DFT results

Crystal & Symmetry & System & Method & Remark & Result & lab value \\
\hline
Fe₃Sn & Pm3̄m & - & PBE & - & elastic constant C12 103.0 GPa; elastic constant C44 89.61 GPa; largest spin moment on one atom 2.388 μB; Poisson's ratio (Hill average) 0.294; longitudinal speed of sound in a polycrystal 4.867 km/s; transverse speed of sound in a polycrystal 2.627 km/s & Fe3Sn (P63/mmc): ordered moment = 2.27 μB (single crystal, for Fe, 2 K, SQUID saturation magnetisation per Fe) \\
K2ReCl3Br3 & R3m & +4.5% shear strain between [0001] and [1-100] & PW91 & - & magnetic moment 0.33 μB per atom & - \\
M'-YTaO4 & P2/c & - & PBEsol & - & hole mass (harmonic mean over directions) 2.071 m_e & - \\
L12 NbRu₃ & - & at p = 7.5 GPa & r2SCAN+rVV10 & - & volume 14.1 Å³ per atom & - \\
NaLiSc₂Te₄ & P4/mmm & - & AM05 & without LO-TO splitting & highest zone-center phonon 255 cm⁻¹ & - \\
ScCu₂AlO₄ & P312 & - & SevenNet-0 (machine-learned potential) & - & lowest optical phonon at the zone centre (negative if imaginary) 43.66 cm⁻¹ & - \\
Ta4WMo3N8 & C2/m & - & PBEsol & - & density of states within about 0.4 eV of the Fermi level 0.392 states/eV per atom & - \\
Ti₂TaNbCo₈ & R3m & at p = 7.5 GPa & r2SCAN & - & calculated band gap 0.00 eV & - \\
LaIn₂N₃ & P3̄m1 & - & r2SCAN+rVV10+SOC & - & lowest optical phonon at the zone centre (negative if imaginary) 73.44 cm⁻¹ & - \\
HfWN2 & P-6 & -2.25% biaxial strain in the (0001) plane & PET-OMat-S (machine-learned potential) & - & energy relative to the unstrained cell 22.68 meV/atom; mean in-plane stress, positive in tension -14.12 GPa & - \\
MgZnS2 & Cm & -1.2% biaxial strain in the (001) plane & r2SCAN & - & calculated smallest direct gap 3.461 eV & - \\
Sr₄RhTaO₈ & C2/m & - & PBE & - & calculated smallest direct gap 0.838 eV & - \\
TiSiO4 & Cmmm & +3% biaxial strain in the (001) plane & rigid-ion Morse (force field) & - & energy relative to the unstrained cell 20.45 meV/atom; mean in-plane stress, positive in tension 10.71 GPa & - \\
HfMo₂N₃ & P6̄m2 & +2.4% biaxial (0001) strain at constant perpendicular cell length & PBEsol & - & density of states within about 0.4 eV of the Fermi level 0.431 states/eV per atom; energy relative to the unstrained cell 24.74 meV/atom; mean in-plane stress, positive in tension 15.25 GPa & - \\
Al3P2As & P3m1 & +6.75% shear strain between [1-100] and [11-20] & PBE & - & calculated band gap 0.88 eV & - \\
RuIr & R-3m & +1.2% shear strain between [0001] and [1-100] & vdW-DF & - & density of states within about 0.2 eV of the Fermi level 1.020 states/eV per atom; mean Fermi velocity 6.482 10⁵ m/s; energy relative to the unstrained cell 1.188 meV/atom; shear stress 2.130 GPa & - \\
Cu₂TiPd & P4/mmm & - & PBE & doubtful: it includes the strain energy of another functional's geometry & formation energy -0.10 eV per atom & - \\
FeCo2 & P-6m2 & at 12 GPa & PBEsol & doubtful: a reported test of magnetic order or of stability may not show what is said of it & largest spin moment on one atom 1.529 μB & - \\
rock-salt SrTe & Fm3̄m & - & HSE06@PBE & - & calculated band gap 2.39 eV & smallest direct gap = 3.6 eV (optical spectroscopy) \\
HfZr4O10 & R-3m & - & r2SCAN & - & lattice constant a 3.594 Å; lattice constant c 44.02 Å; density 7.114 g/cm³; mean distance to the nearest neighbour 2.197 Å & - \\
Sr₂ZrNbO₆ & P4/mmm & - & rSCAN & - & density of states within about 0.2 eV of the Fermi level 0.207 states/eV per atom & - \\
diamond-cubic Ge & Fd3̄m & - & LDA & - & calculated smallest direct gap 0.302 eV & - \\
BaSc2Zr & P-6m2 & - & PBE & - & volume 29.7 Å³ per atom & - \\
TiTaO₄ & Cmmm & - & HSE03 & - & magnetic moment 0.14 μB per atom & - \\